Calculated properties

Crystal & Space group & Case & Method & Result & measured \\
\hline
CsVO2 & Cmce & - & PBE+U & maximum spin magnetic moment on a single atom 1.900 Bohr magnetons & - \\
MoWSe3Te & - & isolated sheet & DFT (PBEsol) & lattice parameter along the a axis 3.321 Å; lattice constant b 5.746 Å; avg. NN distance rNN 2.549 Å; geometric thickness (center to center of the outermost atoms) 3.545 Å; minimum distance from Mo to its nearest neighbors 2.517 Å; longest Mo bond length in the first coordination shell 2.690 Å & - \\
TiZrSr2O6 & I4/m, No. 87 & under biaxial strain of -0.75% in the (100) plane & DFT (PBEsol) & unit-cell parameter c 8.024 Å; ρ 5.390 g cm⁻³; avg. NN distance rNN 2.089 Å; minimum distance from Zr to its nearest neighbors 2.064 Å; longest Zr bond length in the first coordination shell 2.077 Å; out-of-plane strain normal to (100) 0.568 % & - \\
Ni4DyB4 & P4_2/nmc, No. 137 & - & DFT (PBE) & formation energy from the elements -0.44 eV/atom & - \\
high quartz (SiO2) & - & - & DFT (PBEsol) & softest optical mode frequency at q = 0 (negative if unstable) -65.12 1/cm & - \\
PbAg2GeSe4 & I-4, No. 82 & - & DFT (PBE) & theoretical minimum direct band gap 1.017 eV & - \\
GeV4C4Sn & P3m1 & - & MACE-MPA-0 (machine-learned potential) & c44 34.23 GPa; ν (Hill average) 0.393; vL (polycrystal) 5.625 km/s; transverse acoustic velocity vT in polycrystalline form 2.364 km/s; Debye temperature from elastic constants 335.2 K & - \\
TiScLa2O6 & Pm, No. 6 & in the unit cell of La2LuScO6 & WC & average DOS within approximately ±0.2 eV of the Fermi level 0.292 states/eV per atom; electron spin polarization in an energy window around EF 89.72 %; maximum spin magnetic moment on a single atom 0.718 Bohr magnetons & - \\
CoCu & Pm-3m & - & SCAN & net spin moment 0.90 μ_B/atom & - \\
Zr3Hf3C2N2 & Pm, No. 6 & under biaxial strain of +0.8% in the (010) plane & PET-OMAD-S (machine-learned potential) & V/N 14.6 Å3/atom & - \\
stannite-type HgCu2SiTe4 & - & under biaxial strain of -3.6% in the (001) plane & MACE-MPA-0 (machine-learned potential) & V/N 28.3 Å3/atom & - \\
NiMgGe & Pnma, No. 62 & - & DFT (PBE) & lattice parameter along the a axis 6.467 Å; lattice constant b 4.085 Å; unit-cell parameter c 6.951 Å & a = 6.474, b = 4.072, c = 6.943 Å (293 K, diffraction, on the paper's own axes) \\